Within TASK, InAlTe3 in Cc is found to have a calculated energy difference ΔEg between the smallest direct and fundamental band gaps in TASK of 0.31 eV. Pd2In in Pnma was studied in r²SCAN, where its volume equals 16.5 Å3/atom. BaSrPb2O6 in Fm-3m was studied in r²SCAN, where its volume equals 15.5 Å3/atom. Within HSE06, BiAuO2 in P2_1/m is found to have a calculated lowest direct bandgap of 2.67 eV, a density of 10.18 g/cm³ and an energy above the lowest-energy combination of other phases of 26 meV/atom. The (151) surface of Y2CdPb3 in Cmmm was studied in r²SCAN, where its electron work function equals 3.63 eV. Within HSE06, SrCaSi in Pnma is found to have a volume of 30.4 Å3/atom. In experiments on it, the volume is 30.63 Å³/atom (diffraction). Within r²SCAN, hcp Sc is found to have an incompressibility of 57 GPa. As measured, Sc (P63/mmc) has a bulk modulus of 56.6 GPa (hexagonal). Lu2(CN2)3 in R-3c was studied in HSE06, where its net spin moment equals 0.00 μB per atom.